First-principles data

* fluorite-type PtGa2 (space group #225), at the lattice parameters of PtAl2: rSCAN density of electronic states g(E) within roughly 0.2 eV on either side of the Fermi level 0.346 states/eV per atom, average Fermi velocity 11.56 10⁵ m/s
* willemite-II Si3N4 (space group I-43d), -1% uniaxial strain along [111]: LDA calculated lowest direct band-gap energy E_dir 4.097 eV [observed: unstrained Si3N4 (Fd-3m): band gap = 5.05 eV]
* NiCu2Al6 (space group #164): PET-OMat-S (machine-learned potential) heat of formation -0.3 eV/atom
* In2AlBZrO6 (space group #160): GGA-PBE (remark: doubtful) electron effective mass 0.83 m₀
* TaZrN2 (space group #156), at the lattice parameters of TaNbN2: GGA-PBE calculated band-gap energy 0.0 eV
* InBiS2 (space group #156), at a pressure of 1.5 GPa: rev-vdW-DF2 mean atomic volume 34 Å^3/atom
* orthorhombic SrCuO2, (001) plane strained biaxially by -1.5%: GGA-PBE first-shell O bond distance (max.) 2.016 angstrom
* Al2AsSb (space group #160): PET-OMat-S (machine-learned potential) isotropic shear modulus μ (Hill approximation) 32.46 GPa, isotropic Young's modulus in the Voigt–Reuss–Hill (VRH) scheme 81.82 GPa, single-crystal elastic constant C11 104.7 GPa, single-crystal elastic constant C12 34.60 GPa, single-crystal elastic constant C13 29.56 GPa, single-crystal elastic constant C33 115.1 GPa
* Y2InGaS6 (space group #187): MACE-MPA-0 (machine-learned potential) (remark: without LO-TO splitting) ω_max(Γ) 343 cm⁻¹
* cubic cesium antimonide: GGA-PBEsol (remark: doubtful) ⟨ε∞⟩ 8.149, directionally averaged long-wavelength refractive index 2.855 [observed: Cs3Sb (phase not stated): refractive index = 3.81 (at 650 nm)]
* PtCuAl (space group #74): EAM (force field) (remark: doubtful: it relaxed to a cell whose proportions differ from the given one's by over 8%) lowest optical-branch frequency at the BZ center (negative for an imaginary mode) -47.55 cm⁻¹
* Ba2Si (dibarium silicide) (space group #225): SevenNet-l3i5 (machine-learned potential) (remark: without LO-TO splitting) ω_max(Γ) 71 cm⁻¹